Computed values

With HSE06, we obtain for Ga₂NiTa (P4/mmm, no. 123) a density of states within about 0.2 eV of the Fermi level of 0.337 states/eV per atom.

Calculations on Al₃Ti₂Hf₂ (P6/mmm, no. 191) (+1.5% uniaxial strain along [1-100]) with SevenNet-l3i5 (machine-learned potential) yield an energy relative to the unstrained cell of 1.878 meV/atom and a uniaxial stress, positive in tension of 2.198 GPa.

With SevenNet-l3i5 (machine-learned potential), we obtain for Hf8Pt (I4/mmm) an elastic constant C11 of 109.4 GPa, an elastic constant C12 of 112.7 GPa, an elastic constant C13 of 109.8 GPa, an elastic constant C33 of 127.7 GPa and an elastic constant C44 of 29.90 GPa.

Calculations on Sb₂STe₂ (P2/m, no. 10) with rev-vdW-DF2 yield a reflectance at 589 nm of 70.77 %, a refractive index at 589 nm of 4.126, an extinction coefficient at 589 nm of 5.494, a refractive index at 193 nm of 1.315 and an extinction coefficient at 193 nm of 1.420.

Calculations on Ir₂PtCoGe₂Si₆ (Pm, no. 6) with HSE06 yield a density of states within about 0.4 eV of the Fermi level of 0.224 states/eV per atom.

With r2SCAN, we obtain for Cs₂SCl₂Br₄ (I4/mmm, no. 139) (remark: doubtful) a hole mass (harmonic mean over directions) of 1.115 m_e.

With OFR2, we obtain for NiPt₂Co₃ (P3m1, no. 156) (on the lattice of Ru3Pt2Ni) a computed band gap of 0.00 eV.

Calculations on In₃BP₄ (R3m, no. 160) with r2SCAN yield a density of 4.466 g/cm³, a mean distance to the nearest neighbour of 2.339 Å, a lattice constant a of 3.963 Å, a lattice constant c of 39.31 Å and a mean distance from the In site to its 4 nearest neighbours of 2.503 Å.

Calculations on Ag₂SiO₃ (P2₁2₁2₁, no. 19) (+1.6% uniaxial strain along [010]) with PBEsol yield an electron effective mass of 0.57 m_e.

When unstrained AgAlS2 (I-42d) is measured, the band gap is 3.13 eV (single crystal, room-temperature gap). With HSE06, we obtain for chalcopyrite AgAlS2 (I-42d) (+3% shear strain between [110] and [001]) a computed band gap of 3.17 eV.

When Pd3Fe (Cu3Au type, Pm-3m) is measured, the saturation moment per atom is 1.1 μB (atomically ordered, low temperature). With SOGGA, we obtain for Pd₃Fe (Pmmn, no. 59) (spins up-up-down-down) a magnetic moment of 0.00 μB/atom.

With vdW-DF3-opt1, we obtain for Pb2SeTe (Pmn21) a formation energy of -0.45 eV/atom.

With PBEsol+U, we obtain for MnCs₂Cl₅Br (I4mm, no. 107) (spins parallel) a magnetic moment of 0.33 μB/atom.

Calculations on NiPtCo₆ (C2/m, no. 12) (+2.4% uniaxial strain along [100]) with PET-OMat-S (machine-learned potential) yield an energy relative to the unstrained cell of 3.965 meV/atom and a uniaxial stress, positive in tension of 4.544 GPa.

Calculations on L12 Ni₃Pt (no spin) with r2SCAN yield a volume of 11.7 Å³/atom.

With HSE06, we obtain for SnLi₂Te₃ (Cm, no. 8) (Imm2 order) a lattice constant a of 7.852 Å, a lattice constant b of 13.53 Å, a lattice constant c of 4.449 Å, a density of 4.396 g/cm³ and a mean distance to the nearest neighbour of 2.732 Å.